Lu2Pd2PBiO2 [P4mm]
functional: DFT-r2SCAN
theoretical bandgap: 0.00 eV

Cl3I3InNa3 [P1, no. 1]
functional: DFT-PBEsol
bulk modulus B_0: 18 GPa

AgRhS2 [R3m, no. 160]
functional: SOGGA
lowest ω_opt(Γ) (< 0 if imaginary): 29.26 cm^-1

LaAgGaIn [F-43m]
functional: MACE-MPA-0 (machine-learned potential)
volume per atom: 23.4 Å³ per atom

Al3Rh4W [P4/mmm, no. 123]
functional: HSE12+SOC
density of states within about 0.2 eV of the Fermi energy: 0.138 states/eV per atom

InV2 [I4/mmm, no. 139]
functional: DFT-HSE06
remark: without LO-TO splitting
highest-frequency Γ mode without LO–TO splitting: 328 cm^-1

CdS2Te3Zn4 [Cm, no. 8]
functional: PBEsol+D3
formation energy: -0.43 eV atom⁻¹

HP-clinoenstatite magnesium metasilicate, pressurized to 4 GPa
functional: rigid-ion Morse (force field)
remark: without LO-TO splitting
highest-frequency Γ mode without LO–TO splitting: 952 cm^-1
experimental value: MgSiO3 (R-3) at ambient pressure: highest zone-centre phonon 802 cm⁻¹ (powder, 293 K, Raman spectroscopy)

B2GeMgO6 [R-3, no. 148]
functional: HLE16
theoretical smallest direct gap: 5.228 eV

Y2AsN [P4/mmm]
functional: WC
lowest ω_opt(Γ) (< 0 if imaginary): -174.1 cm^-1

TbRu2B2 [I4/mmm]
functional: MACE-MPA-0 (machine-learned potential)
single-crystal elastic constant C44: 23.33 GPa
Poisson's ratio (Hill): 0.245
v_L (polycrystal): 4.233 km s⁻¹
S-wave velocity of the polycrystalline material: 2.461 km s⁻¹
Debye temperature from elastic constants: 328.5 K

NPdTi2 [P63/mmc, no. 194]
functional: vdW-DF-cx
remark: doubtful: it includes the strain energy of another functional's geometry
formation energy: -1.38 eV atom⁻¹

Co4MoTi5 [P4/mmm, no. 123]
functional: MACE-MPA-0 (machine-learned potential)
Voigt–Reuss–Hill shear modulus: 47.61 GPa
Young's modulus E in the Hill approximation: 130.2 GPa
single-crystal elastic constant C11: 232.0 GPa
single-crystal elastic constant C12: 151.2 GPa
single-crystal elastic constant C13: 121.7 GPa
single-crystal elastic constant C33: 221.6 GPa

HfNbSnTi [P4mm, no. 99]
functional: DFT (LDA)
density of states within about 0.2 eV of the Fermi energy: 0.725 states/eV per atom
⟨v_F⟩: 3.653 10⁵ m/s

NbPtZn [P-6m2, no. 187]
functional: PET-MAD-S 1.6 (machine-learned potential)
Voigt–Reuss–Hill shear modulus: 85.76 GPa
Young's modulus E in the Hill approximation: 223.2 GPa
single-crystal elastic constant C11: 352.5 GPa
single-crystal elastic constant C12: 153.8 GPa
single-crystal elastic constant C13: 79.15 GPa
single-crystal elastic constant C33: 358.1 GPa

Fe4PdPt3 [I4/mmm]
functional: DFT-PBEsol
lowest ω_opt(Γ) (< 0 if imaginary): 78.22 cm^-1

Al3PtTi2 [R-3m, no. 166]
functional: DFT (LDA)
remark: doubtful: it includes the strain energy of another functional's geometry
formation energy: -0.65 eV atom⁻¹

BeCdSSe [P3m1, no. 156]
functional: DFT-r2SCAN
lattice parameter a: 3.855 Å
lattice parameter c: 19.71 Å
density ρ: 4.564 g cm⁻³
nearest-neighbor distance averaged over all atoms: 2.325 Å

B2Y3 [R-3m, no. 166]
functional: r2SCAN+D3(BJ)
density ρ: 4.176 g cm⁻³
nearest-neighbor distance averaged over all atoms: 2.572 Å
lattice parameter a: 3.665 Å
lattice parameter c: 29.57 Å
⟨d⟩ from the B site to its 6 NNs: 2.629 Å

Mg3O4Zn [Pmmm, no. 47], uniaxially strained by -3% along [010]
functional: PET-OMAD-S+D3(BJ) (machine-learned potential)
volume per atom: 9.1 Å³ per atom

AsLaSSr [R3m, no. 160]
functional: DFT-PBEsol
formation energy: -1.80 eV atom⁻¹

InPSnS [R3m]
functional: DFT-HSE06
remark: doubtful: it includes the strain energy of another functional's geometry
formation energy: -0.14 eV atom⁻¹

Si2Y3 [P4/mbm, no. 127]
functional: r2SCAN+SOC
density of states within about 0.2 eV of the Fermi energy: 0.811 states/eV per atom

As3LiO8 [C2/m, no. 12]
functional: DFT-r2SCAN
remark: doubtful: two programs disagree under PBEsol
density ρ: 4.221 g cm⁻³
nearest-neighbor distance averaged over all atoms: 1.710 Å
b-axis lattice constant: 5.265 Å
lattice parameter c: 6.802 Å
lattice parameter β (conventional cell): 94.62 °
⟨d⟩ from the Li site to its 2 NNs: 1.891 Å